* cubic zinc peroxide, +1.5% uniaxial deformation along [111]: DFT-HSE06 calculated energy gap 4.39 eV [measured: ZnO2 (Pa-3): band gap = 4.6 eV (nanostructure, optical absorption)]
* Bi4SSeTe4 (R3m), -1% uniaxial strain along [11-20]: DFT-HSE06 calculated energy gap 0.51 eV
* WTiS4 (Cm): r2SCAN+D3(BJ) calculated energy gap 0.00 eV
* W₂MoCo₃ (Pmm2), +2.4% biaxial strain in (010), no Poisson relaxation: HISS calculated energy gap 0.00 eV